DFT results

At the PET-OMat-S (machine-learned potential) level, AsInNSb [P3m1] shows a mean atomic volume of 23.4 Å³/atom.
According to MACE-MPA-0 (machine-learned potential), CrN [I4/mmm] has a mean atomic volume of 8.7 Å³/atom. In the lab, CrN (Fm-3m) shows a volume of 8.92 Å³/atom (diffraction).
According to PBEsol, Ac$_{4}$Ge$_{2}$HgLi [R$\bar{3}$m] (+1% [0001] uniaxial strain) has a mean atomic volume of 29.6 Å³/atom.
At the PET-OMAD-S (machine-learned potential) level, O$_{2}$Si [P2$_{1}$2$_{1}$2$_{1}$] shows a mean atomic volume of 14.9 Å³/atom. When it is measured, the volume is 15.57 Å³/atom (diffraction).
According to PBE, rutile O$_{2}$Sn (biaxially strained by -1% in the (001) plane) has a mean atomic volume of 12.5 Å³/atom. Measurements on unstrained O2Sn (P42/mnm) find a volume of 11.91 Å³/atom (diffraction).
At the LDA level, C$_{2}$GeSi$_{3}$ [P3m1] (external pressure of 2 GPa) shows a mean atomic volume of 12.6 Å³/atom.
According to PBEsol, AlI$_{3}$P$_{3}$Pt$_{4}$Tl [P3m1] (-4.5% [0001] uniaxial strain) has a mean atomic volume of 21.0 Å³/atom.
According to PBEsol, B$_{12}$LaPb [P4/mmm] has a mean atomic volume of 10.3 Å³/atom.
At the MACE-MPA-0+D3(BJ) (machine-learned potential) level, Bi$_{4}$OSe$_{4}$Te [Cm] shows a mean atomic volume of 28.8 Å³/atom.
According to PET-OMAD-S (machine-learned potential), GeSi3C3Sn [R3m] (+0.5% uniaxial strain along [1-100]) has a mean atomic volume of 14.0 Å³/atom.
According to MACE-MPA-0 (machine-learned potential), Ge$_{2}$NiPd [Pmn2$_{1}$] has a mean atomic volume of 15.2 Å³/atom.
According to rev-vdW-DF2, GeMgO$_{2}$ [P4mm] (external pressure of 6 GPa) has a mean atomic volume of 12.3 Å³/atom.
At the PBE level, HoNi5As3 [Cmcm] shows a mean atomic volume of 14.6 Å³/atom.
At the PBEsol level, SiSn [Fm$\bar{3}$m] shows a mean atomic volume of 21.7 Å³/atom.
According to LDA, rock-salt CsI has a mean atomic volume of 52.5 Å³/atom. In experiments on CsI (Pm-3m), the volume is 47.62 Å³/atom (diffraction).
At the PET-OMat-S (machine-learned potential) level, CoIrSi$_{2}$ [P2$_{1}$] shows a mean atomic volume of 12.3 Å³/atom.
According to PET-MAD-S 1.6 (machine-learned potential), MoO$_{12}$W$_{3}$ [P4/mmm] has a mean atomic volume of 13.7 Å³/atom.
According to LDA, B2 AuCd (biaxially strained by +1% in the (110) plane) has a mean atomic volume of 17.9 Å³/atom. In the lab, unstrained AuCd (Pm-3m) shows a volume of 18.30 Å³/atom (diffraction).
According to PBE, RuFeZn2 [P4/mmm] (at 6 GPa) has a mean atomic volume of 12.9 Å³/atom.
According to SevenNet-0 (machine-learned potential), AlAs$_{2}$In$_{2}$Sb [P3m1] has a mean atomic volume of 29.6 Å³/atom.
According to PBE, HFeS2 [Cmcm] (at 6 GPa) (remark: doubtful) has a mean atomic volume of 13.2 Å³/atom.
At the GFN1-xTB (tight binding) level, GeN$_{8}$Si$_{5}$ [Pm] (biaxially strained by -0.75% in the (001) plane) shows a mean atomic volume of 11.5 Å³/atom.
According to GFN1-xTB (tight binding), AsIn$_{3}$P$_{2}$ [Imm2] has a mean atomic volume of 27.0 Å³/atom.
At the PBE level, InLuO$_{2}$Se [P2/m] (external pressure of 10 GPa) shows a mean atomic volume of 16.9 Å³/atom.
At the PBE level, Y3NbO7 [Cmmm] shows a mean atomic volume of 13.7 Å³/atom.
According to PBEsol, Au$_{2}$S$_{4}$SnZn [I$\bar{4}$] has a mean atomic volume of 22.2 Å³/atom.
According to PBE, epsilon-Ag3Sn [Pmmn] has a mean atomic volume of 19.4 Å³/atom. In experiments on it, the volume is 18.49 Å³/atom (diffraction).
At the PBE level, AlGaInSb$_{3}$ [P3m1] (+2.4% [11$\bar{2}$0] uniaxial strain) shows a mean atomic volume of 33.0 Å³/atom.
At the LDA level, Sr2Bi2Se5 [P-3m1] shows a mean atomic volume of 28.1 Å³/atom.
At the r²SCAN+D3(BJ)-ATM level, GaInS$_{2}$ [P$\bar{6}$m2] (external pressure of 1 GPa) shows a mean atomic volume of 23.4 Å³/atom.
At the PET-OMAD-S (machine-learned potential) level, O$_{6}$RbW$_{2}$ [Fd$\bar{3}$m] (biaxially strained by -0.8% in the (001) plane) shows a mean atomic volume of 15.1 Å³/atom.
According to SevenNet-l3i5 (machine-learned potential), Cd5SeTe4 [I4/mmm] (+1% uniaxial strain along [110]) has a mean atomic volume of 28.0 Å³/atom.